DFT results

[OFR2] stannite copper cadmium germanium selenide: theoretical band gap = 0.00 eV; vs observed: optical gap 1.2 eV (taken as a direct gap, at 300 K, from a Tauc plot of absorption, on a single crystal)